Li2TaNbO6 in R-3 (+2% (0001) biaxial strain, out-of-plane dimension fixed) was studied in PBE, where its average electron effective mass equals 0.61 m₀.
Within SevenNet-l3i5+D3(BJ) (machine-learned potential), Hf3Ti3N4O6 in Cm (+2.4% (001) biaxial strain) is found to have a V/N of 13.1 Å³/atom.
Within PET-MAD-S 1.6 (machine-learned potential), KSrCO3F in P-6m2 is found to have a V/N of 16.0 Å³/atom. Experiment gives it a volume of 16.07 Å³/atom (293 K, diffraction).
Within PET-OMat-S+D3(BJ) (machine-learned potential), selenium(IV) oxide in Pmc21 is found to have a V/N of 14.6 Å³/atom. Measurements on SeO2 (P42/mbc) find a volume of 14.75 Å³/atom (286 K, diffraction).
W2Mo2S7Se in P3m1 (-1% biaxial strain in the (0001) plane) was studied in PBE+D3(BJ), where its average electron effective mass equals 0.53 m₀.
stannic oxide in R32 was studied in HSEsol, where its theoretical minimum direct band gap equals 3.667 eV. Experiment gives SnO2 (P42/mnm) a band gap of 3.6 eV (bulk).
Within SevenNet-0 (machine-learned potential), Mg4HfTiO8 in P2221 is found to have a lowest zone-centre optic mode frequency (negative when imaginary) of 90.00 cm-1.
Within r2SCAN, In6Ga2Te7S in Amm2 (ε_[100] = +2%, uniaxial) is found to have a maximum distance from S to its first-shell neighbors of 2.503 angstrom and a mean strain normal to the load axis of -0.514 %.
Within AM05, In2O in Pn-3m is found to have a DOS within ~0.2 eV of EF of 0.512 states/eV per atom.
monoclinic bismuth trioxide (-1.5% (010) biaxial strain) was studied in AM05, where its average electron effective mass equals 0.53 m₀.
In3Ga2AlN6 in P3m1 (+1% uniaxial strain along [0001]) was studied in revPBE+D3(BJ), where its theoretical minimum direct band gap equals 0.150 eV.
B2NP in R3m was studied in AM05, where its V/N equals 8.7 Å³/atom.
Pb3ZrTi2O9 in P4mm (+0.75% biaxial strain in the (001) plane) was studied in PBE, where its average electron effective mass equals 0.95 m₀.
Within PET-OMat-S (machine-learned potential), TaTiAl10 in P312 (remark: without LO-TO splitting) is found to have an ω_max(Γ) of 347 cm-1.
CrMnO4 in Cmmm (ε_[100] = -2.25%, uniaxial) was studied in r2SCAN, where its magnetization M equals 0.17 μB/atom. In experiments on unstrained Mn0.5Cr0.5O2 (alloy, orthorhombically distorted rutile, CaCl2 type, Pnnm), the saturation moment per atom is 0.107 μB.
Within PBE, platinum monogermanide in F-43m (with the lattice vectors of SnGe) is found to have a bulk modulus B of 9 GPa.
A sheet of In5GaTe2Se4 (both in-plane lattice constants changed by -3%) was studied in PBEsol, where its average electron effective mass equals 0.18 m₀.
Ta2TiC3 in C2/m was studied in PBE, where its DOS within ~0.4 eV of EF equals 0.300 states/eV per atom.
ScGaN2 in P4/mmm (+1% (100) biaxial strain, out-of-plane dimension fixed) was studied in PBEsol, where its strain energy per atom equals 2.963 meV/atom and its mean in-plane normal stress in the tension-positive convention equals 4.979 GPa.
Within PBEsol, SrCl2 in Pnnm (remark: without LO-TO splitting) is found to have an ω_max(Γ) of 230 cm-1.
Si2GeN4 in P21/m (+2.4% (100) biaxial strain) was studied in PBEsol, where its directional harmonic mean hole mass ⟨1/mh*⟩⁻¹ equals 1.105 m₀ and its mean in-plane normal stress in the tension-positive convention equals 9.830 GPa.
Within PBEsol, MgMnO2 in P4/mmm (with the lattice vectors of MgFeO2) is found to have a mean nearest-neighbor separation of 1.989 angstrom and a ⟨d⟩ from the Mn site to its 4 NNs of 1.869 angstrom.
rocksalt zirconium mononitride (+3% (001) biaxial strain) was studied in PBEsol, where its DOS within ~0.2 eV of EF equals 0.349 states/eV per atom and its mean Fermi velocity ⟨vF⟩ equals 9.661 10⁵ m/s.
Within PET-OMat-S (machine-learned potential), Sn3GeO8 in C2/m (-1.5% (001) biaxial strain) is found to have a strain energy per atom of 4.886 meV/atom and a mean in-plane normal stress in the tension-positive convention of -4.435 GPa.
Pb2SnTiO6 in P4mm (-1% (001) biaxial strain) was studied in MACE-MPA-0 (machine-learned potential), where its strain energy per atom equals 0.942 meV/atom and its mean in-plane normal stress in the tension-positive convention equals -0.425 GPa.
YGa2 in P6/mmm (+3% axial strain along [0001] at fixed cross-section) was studied in r2SCAN (remark: doubtful: two programs disagree under PBEsol), where its uniaxial tensile stress (negative in compression) equals 3.829 GPa.
Within PBE, δ-TaN in Fm-3m is found to have a DOS within ~0.2 eV of EF of 0.425 states/eV per atom, an arithmetic mean of the Voigt and Reuss shear moduli of 114.4 GPa, an E_VRH of 307.9 GPa, an elastic stiffness constant C12 of 143.8 GPa, an elastic stiffness constant C44 of 55.97 GPa and a polycrystalline transverse sound velocity of 2.763 km s⁻¹. Measurements on TaN (hcp) find a Young's modulus of 575.6 GPa.
Gd2PbGe2 in P4/mbm was studied in PBE+U, where its V/N equals 24.9 Å³/atom.
Within PBEsol, thortveitite-type indium digermanate in C2/m (ε_[001] = +1.2%, uniaxial) is found to have a V/N of 13.1 Å³/atom. Measurements on unstrained In2Ge2O7 (C2/m) find a volume of 12.73 Å³/atom (300 K, diffraction).
NbMo3Se8 in Pmm2 (ε_[001] = -3%, uniaxial) was studied in GFN1-xTB (tight binding) (remark: doubtful: it relaxed to a cell whose proportions differ from the given one's by over 8%), where its theoretical band gap Eg equals 0.00 eV.
Within r2SCAN, manganese silicon nitride in Pna21 is found to have a magnetization M of 0.00 μB/atom.
In2GaAlP4 in Cm (with the lattice vectors of In2GaAlAs4) was studied in r2SCAN, where its theoretical band gap Eg equals 1.04 eV. When unstrained Al0.25Ga0.25In0.5P (alloy, F-43m) is measured, the band gap is 2.25 eV (disordered alloy, at direct-indirect crossover composition).